Compound & Space group & Case & Theory & Result & expt. \\
\hline
tantalum niobium phosphide (TaNbP$_2$) & P$\bar{6}$m2 & (11$\bar{2}$0) facet, 6.6 Å thin film & PBE & near-Fermi-level density of states (DOS, window half-width ≈ 0.2 eV) 0.623 states/eV per atom & - \\
vanadium molybdenum nitride (VMo$_3$N$_4$) & P$\bar{3}$m1 & neutral B$_\text{i}$ center, 32-atom simulation cell, with respect to the elemental phases & PBEsol & E$_f$ 4.2 eV & - \\
cubic boron arsenide(110) surface & F$\bar{4}$3m & 15.2 Å thin film & PBEsol & specific surface energy 1.7 J/m² & - \\
tin silicide (Sn$_3$Si$_5$) & P$\bar{4}$3m & - & GFN1-xTB (tight binding) & bulk modulus 73 GPa & - \\
cesium hexachlorogermanate (Cs$_2$GeCl$_6$) & Fm$\bar{3}$m & (111) facet, 17.7 Å thin film & HSE06 & calculated direct gap E$_g$,dir 3.634 eV & - \\
Cs$_2$FeCdC$_6$N$_6$ & Fm$\bar{3}$m & neutral V$_\text{Cs}$ center, 32-atom simulation cell, with respect to the elemental phases & PBE & E$_f$ 3.9 eV & - \\
barium copper arsenide (BaCu$_2$As$_2$) & I4/mmm & Pd$_\text{Cu}$ center, 1-in-10 replacement & r2SCAN & near-Fermi-level density of states (DOS, window half-width ≈ 0.4 eV) 0.454 states/eV per atom & - \\
Au-Cu-Al compound AuCuAl$_2$ & P2$_1$/m & (001) facet, 6.3 Å thin film & LDA & calculated band gap 0.0 eV & - \\
HfWN$_2$O$_2$ & C2/m & - & PBEsol & calculated density 8.566 g/cm³; avg. NN distance r$_{NN}$ 1.934 angstrom; a-axis lattice constant 13.05 angstrom; b 3.901 angstrom; unit cell dimension c 6.734 angstrom; interaxial angle β in the conventional cell 107.1 ° & - \\
4H-zinc(II) sulfide & P6$_3$mc & biaxially strained by +1.6% in the (0001) plane & HSE06@PBE & calculated largest energy gap near the Fermi level 3.285 eV; calculated electronic gap between occupied and empty levels 3.285 eV & unstrained ZnS (4H, P63mc): band gap = 3.85 eV \\
orthorhombic calcium bromide & - & - & LDA & volume per atom 30 Å³ per atom & volume = 32.74 Å³/atom (diffraction) \\
PbSnSeTe(11$\bar{2}$0) surface & R3m & 4.5 Å thin film & PBE & avg. NN distance r$_{NN}$ 2.845 angstrom; separation of the film's two opposite outermost atomic planes 2.236 angstrom; shortest nearest-neighbor distance 2.763 angstrom & - \\